First-principles data

Formula & Space group & System & Method & Mean atomic volume [Å³/atom] & lab value \\
\hline
CaMgAu₂ intermetallic & P4/mmm, no. 123 & - & vdW-DF & 22 & - \\
potassium silver gallium sulfide KAgGa₂S₄ & I-42m, no. 121 & - & PBEsol & 23 & - \\
CuAuSn intermetallic & F-43m, no. 216 & - & PBEsol & 19 & - \\
lanthanum cobalt silicide La₂CoSi & R3m, no. 160 & - & LDA & 26 & - \\
cesium sodium magnesium oxide CsNaMgO₂ & C2/c, no. 15 & - & r2SCAN & 17 & - \\
elemental sulfur & Cmcm, no. 63 & at 2 GPa & r²SCAN+D3(BJ) & 22 & S (Fddd) at ambient pressure: volume 26.15 Å³/atom (293 K, diffraction) \\
Y₆C₃Se₂S & C2/m, no. 12 & +1.5% biaxial strain in the (001) plane & PET-MAD-S 1.6 (machine-learned potential) & 20 & - \\
strontium manganese chloride SrMn₂Cl₆ & P-31m, no. 162 & - & r2SCAN & 26 & - \\
BaZnAsF & P4/nmm & - & LDA & 20 & - \\
Ca₂Mg₂AsS₂Cl & Imm2, no. 44 & - & vdW-DF3-opt1 & 21 & - \\
tantalum niobium telluride Ta₃NbTe₈ & R-3m, no. 166 & - & r²SCAN+D3(BJ) & 27 & - \\
alpha-plumbous oxide & P4/nmm, no. 129 & - & r²SCAN+rVV10 & 20 & volume 19.83 Å³/atom (295 K, diffraction) \\
delta-Pd₂Al₃ & - & +1% biaxial strain in the (11-20) plane & PET-OMat-S (machine-learned potential) & 16 & - \\
Pb4SnSTe4 & R3m & - & PBEsol & 31 & - \\
BaPdCuAl & R3m & - & PBEsol & 23 & - \\
Al₃PAs₂ & Imm2, no. 44 & -1.5% biaxial strain in the (001) plane & GFN1-xTB (tight binding) & 21 & - \\
Ti₂NbCN₂ & Imm2, no. 44 & - & optPBE-vdW & 10 & - \\
yttrium scandium telluride YScTe & P4/nmm, no. 129 & - & HSE06 & 25 & - \\
yttrium hypocarbide electride & R-3m, no. 166 & - & r2SCAN & 23 & volume 22.71 Å³/atom (diffraction) \\
germanium(II) sulfide & P3m1, no. 156 & - & optB86b-vdW & 23 & GeS (Pnma): volume 20.54 Å³/atom (diffraction) \\
Cu₃Co intermetallic & R-3m, no. 166 & - & EAM (force field) & 12 & - \\
In₃GaP₃As & Amm2, no. 38 & +3% biaxial strain in the (001) plane & SevenNet-0 (machine-learned potential) & 26 & - \\
KTlPdClBr3 & Pm & - & r²SCAN+SOC & 33 & - \\
cadmoselite (cadmium(II) selenide) & - & - & LDA & 27 & volume 28.05 Å³/atom (diffraction) \\